First-principles data

BaPd2As2 (space group No. 12), under 3 GPa by HSE06 -> calculated band gap 0.00 eV [observed: BaPd2As2 (P4/mmm) at ambient pressure: band gap 0 eV (a metal, no gap)]